Computed values

NO2 [P-1, no. 2], under an applied pressure of 4.5 GPa | rVV10 | bulk modulus 41 GPa; vs experiment: NO2 (ionic nitrosonium nitrate, orthorhombic, Pna21): bulk modulus = 45.2 GPa (298 K, Birch-Murnaghan fit, extrapolated to zero pressure, X-ray diffraction compression)
iron cobalt germanide Fe2CoGe [P4/mmm, no. 123] | HSE03 | calculated band gap 0.00 eV
HfSiC2 [Pmm2, no. 25] | LDA (remark: doubtful) | mean Fermi velocity 5.831 10⁵ m/s
Fe2Pt3Ni2 intermetallic [Cm, no. 8] | MACE-MPA-0 (machine-learned potential) | formation energy -0.11 eV per atom
barium strontium zirconium oxide BaSrZr2O6 [R3m, no. 160], under an applied pressure of 5 GPa | HSE06+BSE | refractive index at 589 nm with excitons 2.202
zirconium niobium tin selenide ZrNbSn2Se8 [Pm, no. 6] | r2SCAN+D3(BJ) | calculated band gap 0.00 eV
CH3Cl [P2_1/c, no. 14] | r2SCAN+D3(BJ) | volume 12.0 Å³ per atom
C7H5IO2 [P2_1, no. 4] | rVV10 (remark: without LO-TO splitting) | highest zone-center phonon 3107 cm⁻¹
Au2CdGeS4 [Pmn2_1, no. 31], -0.8% biaxial strain parallel to (100) | HSE | calculated smallest direct gap 2.310 eV
Pt2NiAl3 intermetallic [Ibam, no. 72] | LAK | density of states within about 0.4 eV of the Fermi level 0.505 states/eV per atom | energy relative to the P-4m2 order 9.331 meV/atom
orthorhombic ZnGeN2 [Pna2_1, no. 33], ε_[001] = +2%, uniaxial | mBJ | calculated band gap 2.81 eV; vs experiment: unstrained ZnGeN2 (orthorhombic, Pna21): band gap = 3.3 eV
ZrVCu2Ga4 intermetallic [P4mm, no. 99] | r²SCAN | volume 15.2 Å³ per atom
TaTi [P4/nmm], +3% biaxial strain in the (100) plane, other dimensions held | GGA-PBEsol | density of states within about 0.2 eV of the Fermi level 1.902 states/eV per atom | mean Fermi velocity 3.140 10⁵ m/s | energy relative to the unstrained cell 27.71 meV/atom | mean in-plane stress, positive in tension 8.353 GPa
Cd5OS4 [I-4m2] | GGA-PBEsol | hole mass (harmonic mean over directions) 0.240 m_e | shear modulus (Hill average) 16.43 GPa | Young's modulus (Hill average) 45.60 GPa | elastic constant C11 101.2 GPa | elastic constant C12 48.15 GPa
calcium titanium chloride CaTiCl5 [C2/c, no. 15] | HISS | largest spin moment on one atom 0.881 μB
LaY3Zn3Ga intermetallic [R-3m, no. 166], ordering with R-3m symmetry, 50% of pairs unlike | r²SCAN | volume 23.8 Å³ per atom
WRhNi2 intermetallic [P4/mmm, no. 123], lattice parameters set to TaRhNi2 values | HSE | magnetic moment 0.26 μB per atom
PdCu2Li2 [R-3m] | GGA-PBEsol | formation energy -0.15 eV per atom
K2HfHF5 [Amm2, no. 38] | B3PW91 | calculated band gap 6.89 eV
CaMn2NP [Cmcm] | MACE-MPA-0 (machine-learned potential) | bulk modulus 124 GPa
strontium gold aluminum germanide Sr2Au3AlGe4 [P-4m2, no. 115] | r²SCAN | volume 21.2 Å³ per atom
Y3Fe2Au intermetallic [P4/mmm, no. 123] | HSE | density of states within about 0.2 eV of the Fermi level 0.510 states/eV per atom | spin polarisation near the Fermi level 1.31 % | largest spin moment on one atom 3.529 μB
TaNiPt [C2/m], +2% biaxial strain in the (001) plane | r²SCAN | density of states within about 0.4 eV of the Fermi level 0.448 states/eV per atom | energy relative to the unstrained cell 15.81 meV/atom | mean in-plane stress, positive in tension 8.143 GPa
Ta6CrOsRu4 intermetallic [Immm, no. 71] | PET-OMat-S (machine-learned potential) (remark: without LO-TO splitting) | highest zone-center phonon 246 cm⁻¹
Ga2Sb4P5As [P3m1], on the lattice of Ga2Al4P5As | GGA-PBEsol | mean distance to the nearest neighbour 2.522 Å | mean distance from the Sb site to its 4 nearest neighbours 2.624 Å
Au5Bi intermetallic [P2/m, no. 10] | GGA-PBEsol | bulk modulus 135 GPa
SnO [Pmn21], -0.5% biaxial strain in the (100) plane | rev-vdW-DF2 | volume 18.9 Å³ per atom; vs experiment: unstrained SnO (P4/nmm): volume = 17.48 Å³/atom (diffraction)
Pt3Cu3Al2 intermetallic [Pmmm, no. 47] | r2SCAN+rVV10 | density of states within about 0.2 eV of the Fermi level 0.228 states/eV per atom
ZrTaSTe3 [P3m1], -3% biaxial strain in the (0001) plane | r2SCAN+D3(BJ) | density of states within about 0.2 eV of the Fermi level 0.587 states/eV per atom | mean in-plane stress, positive in tension -3.298 GPa
magnesium mercury zinc telluride MgHg2ZnTe4 [P-4m2, no. 115] | HSE | calculated band gap 1.13 eV
PdCoPt2 [P4/mmm] | PET-OMat-S (machine-learned potential) | lowest optical phonon at the zone centre (negative if imaginary) 101.3 cm⁻¹
SiC [P-4m2, no. 115], -1% biaxial strain parallel to (001) | HSE | calculated band gap 0.00 eV; vs experiment: unstrained SiC (6H, P63mc): band gap = 3.03 eV (0 K, indirect)